Calculated properties

formula  symmetry  system  method  result  observed
Ti2WSi6  C222  neutral W vacancy, 36-atom cell  DFT (PBEsol)  average outward displacement of the defect's nearest neighbors -0.055 Å; largest displacement of a host atom 0.125 Å  -
InAl2P3  No. 44  (010) slab, thickness t = 11.9 Å  HSE06 hybrid DFT  conduction band minimum below the vacuum level 4.24 eV  -
ZnGeN2  No. 160  (11-20) slab, thickness t = 4.8 Å  DFT (PBEsol)  calculated smallest valence-to-conduction band gap at the same k-point 0.835 eV  bulk ZnGeN2 (Pna21): band gap 3.2 eV (powder, diffuse reflectance at room temperature)
HfTh3Pd12  No. 164  -  MACE-MPA-0 (machine-learned potential)  S-wave velocity of the polycrystalline material 2.209 km s⁻¹; θD from the mean sound velocity 281.0 K  -